First-principles data

GW (G₀W₀@PBE) gives hexagonal Ga2TeSe (space group P-6m2) (-2.4% uniaxial strain along [11-20]) a calculated VBM–CBM gap of 1.09 eV. Experiment gives GaTe0.5Se0.5 (alloy, monoclinic, C2/m) a band gap of 1.8 eV (nanostructure, photoluminescence).
DFT (r2SCAN) predicts that monoclinic TiZrHfN3 (space group C2/m) (+0.5% biaxial strain in the (001) plane) has a unit cell dimension a of 12.06 angstrom, a b of 3.111 angstrom, a unit-cell parameter c of 7.526 angstrom, a crystallographic density D_x of 8.923 g/cc, a mean nearest-neighbour (NN) spacing of 2.193 angstrom and a smallest first-neighbour distance of zirconium of 2.247 angstrom.
DFT (PBEsol) predicts that h-scandium(III) nitride (space group P63/mmc) (remark: doubtful) has a one-third of the trace of the high-frequency dielectric tensor of 8.424 and a n_∞ (orientational average) of 2.902. In experiments on ScN (Fm-3m), the electronic permittivity is 8.3 (film, spectroscopic ellipsometry) and the refractive index is 2.46.
PET-OMAD-S+D3(BJ) (machine-learned potential) predicts that trigonal B2Al4AsPSb4 (space group P3m1) has an incompressibility of 73 GPa.